DFT results

## InP, at a pressure of 1.5 GPa
GGA-PBEsol results
remark: without LO-TO splitting
highest phonon wavenumber at q = 0 (without LO–TO splitting): 304 1/cm
measured: InP (F-43m): highest zone-centre phonon = 304 cm⁻¹ (at room temperature, by Raman scattering, on a single crystal)

## KLiSe [No. 129], at the lattice parameters of KLiTe
GGA-PBEsol results
remark: without LO-TO splitting
highest phonon wavenumber at q = 0 (without LO–TO splitting): 324 1/cm

## NbC [P-6m2], on the lattice of NbN
r²SCAN results
remark: without LO-TO splitting
highest phonon wavenumber at q = 0 (without LO–TO splitting): 547 1/cm
measured: unstrained NbC (Fm-3m): zone-centre TO phonon = 17 THz (zone-centre optical mode, TO and LO not distinguished)

## B2NP [P3m1]
DFT-LDA results
remark: without LO-TO splitting
highest phonon wavenumber at q = 0 (without LO–TO splitting): 974 1/cm

## rock-salt LiCl [No. 225]
GGA-PBEsol results
remark: without LO-TO splitting
highest phonon wavenumber at q = 0 (without LO–TO splitting): 209 1/cm
measured: LiCl (Fm-3m): highest zone-centre phonon = 201 cm⁻¹ (film, far-infrared transmission)

## TaW3 [Cmmm]
GGA-PBEsol results
remark: without LO-TO splitting
highest phonon wavenumber at q = 0 (without LO–TO splitting): 212 1/cm

## NbTaRuC [No. 187]
GGA-PBEsol results
remark: without LO-TO splitting
highest phonon wavenumber at q = 0 (without LO–TO splitting): 657 1/cm

## Zr2As2S [No. 164]
PET-MAD-S 1.6 (machine-learned potential) results
remark: without LO-TO splitting
highest phonon wavenumber at q = 0 (without LO–TO splitting): 279 1/cm

## BeTe [No. 216], ε_biax = +3.6% in the (110) plane
GGA-PBEsol results
remark: without LO-TO splitting
highest phonon wavenumber at q = 0 (without LO–TO splitting): 454 1/cm
measured: BeTe (F-43m): highest zone-centre phonon = 461 cm⁻¹ (film, Raman scattering)

## γ-TiAl, ε_biax = +1.5% in the (001) plane
EAM (force field) results
remark: without LO-TO splitting
highest phonon wavenumber at q = 0 (without LO–TO splitting): 407 1/cm

## L12 LaPd3 [No. 221], ε_biax = -1.2% in the (001) plane
PET-OMAD-S (machine-learned potential) results
remark: without LO-TO splitting
highest phonon wavenumber at q = 0 (without LO–TO splitting): 193 1/cm

## lithium niobite (LiNbO2), at a pressure of 8 GPa
GGA-PBEsol results
remark: without LO-TO splitting
highest phonon wavenumber at q = 0 (without LO–TO splitting): 733 1/cm

## LiYSe2 [No. 166]
GGA-PBEsol results
remark: without LO-TO splitting
highest phonon wavenumber at q = 0 (without LO–TO splitting): 268 1/cm

## SrAu2Si2 [No. 139]
PET-OMAD-S (machine-learned potential) results
remark: without LO-TO splitting
highest phonon wavenumber at q = 0 (without LO–TO splitting): 387 1/cm

## NiRu [No. 123]
GGA-PBEsol results
remark: without LO-TO splitting
highest phonon wavenumber at q = 0 (without LO–TO splitting): 243 1/cm

## wurtzite BeO [P63mc], at 12 GPa
GGA-PBEsol results
remark: without LO-TO splitting
highest phonon wavenumber at q = 0 (without LO–TO splitting): 910 1/cm
measured: BeO (bromellite, P63mc) at ambient pressure: highest zone-centre phonon = 1097 cm⁻¹ (Raman)